First-principles data

According to HSE06+D3, CdSe in Fm-3m, no. 225 has a mean atomic volume of 21.9 Å³ per atom. Experiment gives CdSe (P63mc) a volume of 28.05 Å³/atom (diffraction). At the r2SCAN level, AgAsOTh in P4/nmm, no. 129 shows a mean atomic volume of 18.3 Å³ per atom.